DFT results

| formula | symmetry | case | functional | remark | calculated E_g [eV] | lab value |
|---|---|---|---|---|---|---|
| moganite (SiO₂) | - | (001) surface plane, 10.3 Å film | HSE06@PBE | - | 3.97 | bulk SiO2 (phase not stated): band gap = 9.0 eV (300 K) |
| Rb₂PbSnCl₆ | P4/m | - | HSE06@PBE | - | 2.12 | - |
| Lu3NbO7 | Cmcm | - | HSE06@PBE | - | 4.83 | Lu3NbO7 (alloy, Fm-3m): band gap = 3.8 eV (absorption edge in optical transmission) |
| Ti₃F₆Br₄Cl₂ | C2/m | - | PBE0 | - | 2.59 | - |
| α-quartz-type CO₂ | - | (0001) surface plane, 7.7 Å film | HSE06@PBE | - | 7.59 | - |
| Ti₃Cr₃S | Cm | (010) surface plane, 7.6 Å film | DFT (PBE) | doubtful | 0.00 | - |
| Pt₄Bi₅P₃ | R3 | - | DFT (r2SCAN) | - | 0.00 | - |
| Ni3Sn2 | Pnma | (001) surface, 12.3 Å film | DFT (PBE) | - | 0.00 | - |
| MgCdZnTe3 | Imm2 | - | hybrid DFT (HSE06) | - | 2.32 | - |
| bulk Janus 3R-MoSSe | - | 2D form, 1 layer | PW91 | - | 1.67 | MoSSe (P3m1): band gap = 1.96 eV (film, 1 layer, 13 K, scanning tunnelling spectroscopy) |
| TaW₂ZrSe₆S₂ | Pm | - | r2SCAN+rVV10 | - | 0.00 | - |
| HgZn₇Se₇S | Pm | - | HSE06@PBE | - | 1.53 | - |
| Ni₂GeSi | P2₁/m | (010) surface plane, 3.4 Å film | DFT (PBE) | - | 0.00 | - |
| MgZnCl4 | P2/m | sheet, 2 layers | hybrid DFT (HSE06) | - | 6.03 | - |
| L21 MnNi₂Sb | - | (110) surface plane, 8.3 Å film | DFT-LDA | - | 0.00 | - |
| La₄HfZr₂O₁₂ | R-3 | - | HSE06@PBE | - | 6.01 | - |
| Mg₂CdZnO₄ | R3m | (11-20) surface plane, 7.8 Å film | hybrid DFT (HSE06) | - | 2.63 | - |
| VSi₂ | - | (0001) thin film, about 8 Å thick | DFT (r2SCAN) | - | 0.00 | - |
| O3-NaCoO2 | R-3m | (11-20) surface, 8.7 Å film | DFT (r2SCAN) | - | 0.46 | - |
| CuPt-ordered Ga₂PAs | - | (11-20) surface plane, 5.9 Å film | GLLB-SC | - | 0.88 | bulk Ga2PAs (alloy, F-43m): band gap = 2.0 eV (300 K) |
| Y₄Bi₂NbSbO₁₄ | C2/m | - | HSE06@PBE | - | 3.30 | - |
| Ge₂Si₃ | C2/m | (001) surface plane, 5.4 Å film, hydrogen-capped | DFT (r2SCAN) | - | 2.43 | - |
| LaBiOSe2 | P4/nmm | - | PBE+D3(BJ) | - | 0.57 | - |
| BaSnO₃ | I4/mcm | - | DFT (PBE) | - | 0.48 | BaSnO3 (perovskite, Pm-3m): band gap = 3.1 eV |
| MgZn₂O₃ | P3m1 | - | HSEsol | - | 2.79 | MgZn2O3 (alloy, P63mc): band gap = 3.99 eV (film, optical transmission) |
| rock-salt YbS | Fm-3m | - | SCAN | 4f levels left out | 2.41 | band gap = 1.3 eV |
| Ga₂Te₂ClI | P2/m | 2D form, 3 layers | HSE06@PBE | - | 2.33 | - |
| pyrite-type PtBi₂ | - | - | hybrid DFT (HSE06) | - | 0.00 | band gap = 0 eV (a metal, no gap) |
| Hf₂RuNi | Fm-3m | (110) surface plane, 6.8 Å film | rVV10 | - | 0.00 | - |
| monoclinic Cr₃Se₄ | - | (110) surface plane, 10.5 Å film | RPBE | - | 0.00 | - |
| SiGe | Pmma | (100) surface plane, 5.9 Å film, hydrogen-capped | HSEsol | - | 2.16 | Si0.5Ge0.5 (alloy, amorphous): optical gap = 1.45 eV (film, hydrogenated a-Si,Ge:H, about 50 at.% Ge, glow discharge, Tauc plot) |
| GaAlN₂ | P3m1 | (11-20) surface plane, 6.3 Å film | DFT (PBE) | - | 2.16 | - |